Simulation summary

Q: What does PW91 give for PbSrSn₂O₆ (space group Fm3̄m, #225)?
A: The formation energy is -1.87 eV/atom.

Task: estimate the SevenNet-0+D3(BJ) (machine-learned potential) result for Sc5AlN6 (space group C2/m) (-0.5% uniaxial strain along [100]).
Answer: volume 10.7 Å³/atom

Q: What does B3LYP give for W2S3Te (space group Imm2)?
A: The calculated band gap is 1.15 eV.

Q: What does r2SCAN meta-GGA give for rhombohedral KNbO₃ (space group R3m, #160) (remark: doubtful)?
A: The hole mass (harmonic mean over directions) is 1.614 m_e.

Q: What does PBE+D3(BJ) give for WMoS₄ (space group P6̄m2, #187)?
A: The lattice constant a is 3.150 Å, the lattice constant c is 12.10 Å, the density is 6.516 g/cm³, the mean distance to the nearest neighbour is 2.403 Å, the shortest distance from Mo to its first shell of neighbours is 2.400 Å and the longest distance from Mo to its first shell of neighbours is 2.400 Å.

Task: estimate the DFT (PBEsol) result for YGa₄N₅ (space group R3̄m, #166) (on the lattice of YSc4N5).
Answer: mean distance to the nearest neighbour 2.259 Å and mean distance from the Ga site to its 6 nearest neighbours 2.251 Å

Q: What does DFT (PBEsol) give for Pb₂SeTe (space group R3̄m, #166)?
A: The calculated smallest direct gap is 0.415 eV.
As measured, PbSe0.5Te0.5 (alloy, Fm-3m) has a band gap of 0.3 eV (300 K, optical gap).

Q: What does DFT (PBEsol) give for LaCu₅ (space group P6/mmm, #191) (on the lattice of LaCo5)?
A: The density of states within about 0.2 eV of the Fermi level is 0.648 states/eV per atom.